Simulation summary

Q: What does HSE give for Ba2GaBiO6 (space group Fm-3m, no. 225)?
A: The calculated direct band gap is 0.578 eV.

Task: estimate the HSE12s result for monoclinic barium bismuthate (space group C2/m, no. 12) (biaxial ε∥ = -2%, (001) plane).
Answer: calculated direct band gap 2.251 eV, strain energy 7.912 meV/atom and average in-plane stress (σxx + σyy)/2 (tensile > 0) -3.976 GPa

Task: estimate the HSE12s result for barium azide (space group Fddd, no. 70) (at the lattice parameters of CaN6).
Answer: calculated direct band gap 5.212 eV

Q: What does r²SCAN+D3(BJ)-ATM give for BeZn3Te4 (space group P-4m2, no. 115) (biaxial ε∥ = -2.4%, (100) plane)?
A: The calculated direct band gap is 1.966 eV.

Task: estimate the r²SCAN+D3(BJ)-ATM result for Al2Si2S3O3 (space group P1, no. 1).
Answer: calculated direct band gap 3.332 eV

Q: What does HSE give for HfTi2C3 (space group P3m1)?
A: The calculated direct band gap is 1.034 eV.

Task: estimate the LAK result for barium yttrium oxide (space group Fd-3m, no. 227).
Answer: calculated direct band gap 4.293 eV

Task: estimate the DD-r²SCANH result for Te2SeSO8 (space group Cm, no. 8) (biaxial ε∥ = +1%, (010) plane).
Answer: calculated direct band gap 5.329 eV

Q: What does DD-RSH-CAM give for Rb3LaBr6 (space group C2/m, no. 12) (at the lattice parameters of Rb3LaCl6)?
A: The calculated direct band gap is 7.547 eV.

Q: What does HSE give for Cs4KCuO2Te (space group P4/mmm, no. 123) (at the lattice parameters of Cs4KCuO2Se)?
A: The calculated direct band gap is 2.102 eV.

Q: What does HISS give for SrMg2H6 (space group P-31m) (-0.75% biaxial strain in the (11-20) plane)?
A: The calculated direct band gap is 4.509 eV, the strain energy is 0.323 meV/atom and the average in-plane stress (σxx + σyy)/2 (tensile > 0) is -0.540 GPa.

Task: estimate the M08-SO result for Ba3In2O6 (space group I4/mmm, no. 139) (under biaxial strain of +2% in the (110) plane, other dimensions fixed).
Answer: calculated direct band gap 5.000 eV

Task: estimate the DSH result for NaK2OCl (space group P4/mbm, no. 127).
Answer: calculated direct band gap 4.936 eV

Task: estimate the HSE result for Cd3Se2Te (space group C2).
Answer: calculated direct band gap 0.693 eV

Q: What does HSE give for Sc2S2Te (space group Immm, no. 71)?
A: The calculated direct band gap is 2.148 eV.

Q: What does HSE give for Cs2Pd3Se4 (space group Fmmm) (on the lattice of Cs2Ni3Se4)?
A: The calculated direct band gap is 1.885 eV.

Task: estimate the HISS result for HgZn2S2Te (space group P3m1, no. 156).
Answer: calculated direct band gap 0.397 eV and hole effective mass mh* harmonically averaged over directions 0.237 m_e

Task: estimate the HSE result for CaIrO3-type magnesium metagermanate.
Answer: calculated direct band gap 4.819 eV
In experiments on MgGeO3 (Pbca), the optical gap is 5.68 eV (polycrystal, 295 K, diffuse reflectance).

Task: estimate the AM05 result for PbZn2CdSe2Te2 (space group Cm).
Answer: calculated direct band gap 1.291 eV

Q: What does HSE give for AgInCl4 (space group I-4) (at 6 GPa) (remark: doubtful: it relaxed to a cell whose proportions differ from the given one's by over 8%)?
A: The calculated direct band gap is 3.682 eV.

Q: What does GW (G₀W₀@PBEsol) give for Al5PAsSb3 (space group Imm2, no. 44) (at 3 GPa)?
A: The calculated direct band gap is 1.494 eV.

Q: What does r²SCAN give for Mg5S4Te (space group I-4m2, no. 119) (biaxial ε∥ = -2%, (001) plane)?
A: The calculated direct band gap is 2.418 eV.

Task: estimate the MVS result for lanthanum(III) selenide (space group R-3c, no. 167).
Answer: calculated direct band gap 3.011 eV
In experiments on La2Se3 (I-43d), the band gap is 2.3 eV.

Task: estimate the GW (G₀W₀@HSE06) result for CsRb2InI6 (space group R3, no. 146) (at the lattice parameters of CsRb2YI6).
Answer: calculated direct band gap 4.220 eV